Simulation summary

Crystal & Symmetry & Case & measured & Functional & Remark & Volume per atom [Å3/atom] \\
\hline
RhCo$_{3}$Ni & Imm2 & - & - & MACE-MPA-0 (machine-learned potential) & - & 11.8 \\
CTe$_{2}$ & Pbcn & -2.4% biaxial strain in the (001) plane & - & r2SCAN+D3(BJ) & - & 33.9 \\
AlB2-type ZrB2 & P6/mmm & +1% uniaxial strain along [0001] & unstrained ZrB2 (P6/mmm): volume = 10.18 Å³/atom (diffraction) & hybrid DFT (HSE06) & - & 10.2 \\
In3GaBSb5 & R3m & -3% uniaxial strain along [0001] & - & PET-MAD-S 1.6 (machine-learned potential) & - & 29.9 \\
LaCuZn$_{2}$Si & Imm2 & - & - & DFT (PBEsol) & - & 17.7 \\
CGe$_{13}$Si$_{2}$ & P3m1 & - & - & PET-MAD-S 1.6 (machine-learned potential) & - & 21.1 \\
MnAu5 & Amm2 & - & - & DFT (PBEsol) & - & 16.6 \\
Mn$_{2}$SeTe & Pmmn & - & - & DFT (r2SCAN) & not the ground state & 22.9 \\